compound & space group & system & method & remark & result & experiment \\
\hline
Cr3Au5 & Cmmm & Ti substituting for Cr (next to 8 Au and 4 Cr), 1 in 12 & PBEsol & not the ground state & near-Fermi-level density of states (DOS, window half-width ≈ 0.4 eV) 0.803 states/eV per atom; spin polarization near the Fermi level 28.88 %; net μ_spin per cell 42.88 μB; max. atomic spin moment m_s 3.622 μB & - \\
RbKPb2I6 & R3 & S substituting for I (site 1 of 2), 1 in 18 & r2SCAN & - & substitution energy 2.03 eV & - \\
hexagonal lithium peroxide & P6₃/mmc, hexagonal & - & vdW-DF3-opt2 & - & calculated largest spacing between adjacent energy levels near the Fermi level 2.272 eV; calculated highest occupied to lowest unoccupied eigenvalue gap 2.272 eV & optical gap 3.0 eV (powder, 295 K, UV/Vis diffuse reflectance) \\
(101)-oriented BaPt₂Al₂ surface & I4/mmm, tetragonal & 8.0 Å thick film & r2SCAN & - & surface energy 1.03 J m-2 & - \\
V2Ru3 & I4/mmm & Mn substituting for V, 1 in 10 & PBEsol & - & substitution energy 0.66 eV & - \\
(100)-oriented Ba₂HfSe₄ surface & I4/mmm, tetragonal & 5.1 Å thick film & HSE06 & - & mean nearest-neighbor separation 2.757 angstrom; geometric slab thickness excluding atomic radii 3.589 angstrom; shortest interatomic contact 2.517 angstrom & - \\
SnSiGe2 & P3m1 & As substituting for Ge (site 2 of 8), 1 in 24 & r2SCAN & - & substitution energy 0.27 eV & - \\
YAuGa6 & P4/mmm & neutral Au vacancy, 32-atom cell, from the pure elements & TM & doubtful: it includes the strain energy of another functional's geometry & formation enthalpy 0.79 eV & - \\
Hf₂IrNi₃Si₄ & P4̄m2, tetragonal & Al_Ni (8-fold site), site fraction 1/12 & r2SCAN & - & substitution energy 0.74 eV & - \\
ordered Hf₀.₇₅Ti₀.₂₅Se₂ & P2/m, monoclinic & two-dimensional (2D) nanosheet, layer number N = 1 & HSEsol & doubtful: this k-mesh is coarse for a metal & EA 5.12 eV & - \\
Ni3Ti-type TiPt₃ & - & Au_Pt (site 1 of 2), site fraction 1/24 & r2SCAN & - & near-Fermi-level density of states (DOS, window half-width ≈ 0.4 eV) 0.526 states/eV per atom & - \\
Pd4AlGaS6 & P1 & - & rSCAN & - & near-Fermi-level density of states (DOS, window half-width ≈ 0.4 eV) 0.291 states/eV per atom & - \\